SOGGA11 gives Mo₃Al₂ [P4/mbm, #127] a volume of 15.3 Å3/atom. HSE12s predicts that MnPd₈ [I4/mmm, #139] ((110)-layered antiferromagnetic order) has a calculated band gap Eg of 0.00 eV. vdW-DF3-opt1 predicts that Ti₂PtS₆ [P3̄m1, #164] has a density of states N(E) averaged over approximately EF ± 0.2 eV of 0.182 states/eV per atom. PBEsol gives YTaN2 [P3m1] (P3m1 order with 38% unlike pairs) a formation energy from the elements of -1.55 eV/atom. r2SCAN gives LaErLi₂Si₂ [P3̄m1, #164] (cell parameters taken from LaErCu₂Si₂) a magnetic moment per atom of 0.50 μB/atom. mTASK predicts that C₁₂H₁₀Cl₂HgN₂O₄ [P1̄, #2] has a calculated band gap Eg of 3.56 eV. PET-OMAD-S (machine-learned potential) gives TiZrW₂C₄ [P2/m, #10] a volume of 10.7 Å3/atom. r2SCAN gives Tl₂WBr₆ [Fm3̄m, #225] (-2% biaxial strain parallel to (111)) a density of states N(E) averaged over approximately EF ± 0.2 eV of 1.083 states/eV per atom, a strain energy of 3.193 meV atom⁻¹ and an average of the two in-plane principal stresses (tension taken as positive) of -0.932 GPa. PET-OMat-S (machine-learned potential) predicts that NbMo₂Pt₂Ga₆ [Cm, #8] has a K0 of 133 GPa. rev-vdW-DF2 gives MgSn₃O₄ [I4mm, #107] ([110], [001] shear strain component = +1.2%) a calculated band gap Eg of 1.15 eV. r2SCAN gives Mo₄PtNi [Pm, #6] (cell parameters taken from Ru₄PtNi) a density of states N(E) averaged over approximately EF ± 0.4 eV of 0.764 states/eV per atom. r2SCAN predicts that Hf₂Nb₂B₃ [C2/m, #12] has a density of states N(E) averaged over approximately EF ± 0.2 eV of 0.410 states/eV per atom. HLE16 predicts that C₉H₅N [P1̄, #2] (pressurized to 1 GPa) (remark: doubtful) has a mh* (harmonic average over directions) of 4.990 m0. HSE06 gives Fe₃CoPd₂Ni₆ [P4mm, #99] (+0.5% biaxial strain parallel to (110)) a calculated band gap Eg of 0.00 eV. PBEsol predicts that Y₂CoMnCSi₂ [Cm, #8] (under uniaxial strain of -2% in the [001] direction) has a volume of 14.9 Å3/atom. LAK gives In₃Y₄BN₈ [P3m1, #156] a me* of 0.14 m0. LDA predicts that wurtzite MgTe [P6₃mc, #186] (remark: without LO-TO splitting) has a highest phonon wavenumber at q = 0 (without LO–TO splitting) of 272 1/cm. r2SCAN gives BaSr₄Y₄ [I4/mmm, #139] (cell parameters taken from BaSr₄Ca₄) a density of states N(E) averaged over approximately EF ± 0.2 eV of 2.452 states/eV per atom. Experiment gives TeO3 (R-3c) a band gap of 3.25 eV (VF3-type rhombohedral (phase I, beta-TeO3), powder). HSE06 predicts that TeO₃ [R3̄c, #167] has a calculated band gap Eg of 2.92 eV. vdW-DF-cx predicts that SnTe₃ [P4/nmm, #129] (P21/m symmetry prior to optimization) has a density of states N(E) averaged over approximately EF ± 0.2 eV of 0.472 states/eV per atom and a relative energy vs. the P4/nmm polymorph of 0.00 meV atom⁻¹. r2SCAN gives In7NAs3Bi3 [R3m] a crystallographic density Dx of 6.486 g/cm^3, an average nearest-neighbor distance of 2.619 Å, an a-axis lattice constant of 4.383 Å, a length of lattice vector c of 77.08 Å and a mean distance between the bismuth site and the 4 closest atoms of 2.859 Å. HSE06 predicts that KCO₂H [Cmcm, #63] has an onset energy of strong light absorption (abs. coeff. 10/μm) of 7.304 eV, a reflectance (589 nm) of 3.753 %, a 589 nm refractive index of 1.480, an imaginary part of the refractive index at 589 nm of 0.000, a 193 nm refractive index of 1.672 and an imaginary part of the refractive index at 193 nm of 0.002. PBEsol predicts that CaTa2O6 [C2/m] has a formation energy from the elements of -3.06 eV/atom. MS2 predicts that Ni₂AgCu₂In [P6̄m2, #187] has a calculated band gap Eg of 0.00 eV.